DFT results

[r2SCAN+rVV10] KAuSe2 [P4/mbm]: calculated least direct gap with spin-orbit coupling = 1.24 eV
[DFT (r2SCAN)] pyrite P2Pt: calculated least direct gap with spin-orbit coupling = 1.77 eV
[r2SCAN+rVV10] Bi4TeS5 [C2/m]: calculated least direct gap with spin-orbit coupling = 0.21 eV
[DFT (r2SCAN)] O6TeY2 [P2_12_12_1]: calculated least direct gap with spin-orbit coupling = 4.17 eV
[r2SCAN+rVV10] Ag2SiTe4Zn [I-42m]: calculated least direct gap with spin-orbit coupling = 0.30 eV
[r2SCAN+rVV10] Ag2CdSe2SiTe2 [C2]: calculated least direct gap with spin-orbit coupling = 0.70 eV
[r2SCAN+rVV10] HgMgSe2 [Cm]: calculated least direct gap with spin-orbit coupling = 0.96 eV
[DFT (r2SCAN)] La3N5W [I4/mcm]: calculated least direct gap with spin-orbit coupling = 1.06 eV
[r2SCAN+rVV10] MoS4W [Amm2]: calculated least direct gap with spin-orbit coupling = 1.59 eV; vs lab value: MoS4W (alloy, P63/mmc): smallest direct gap 1.85 eV (photoluminescence)
[DFT (r2SCAN)] BaO7Te2Zn [Ama2]: calculated least direct gap with spin-orbit coupling = 2.47 eV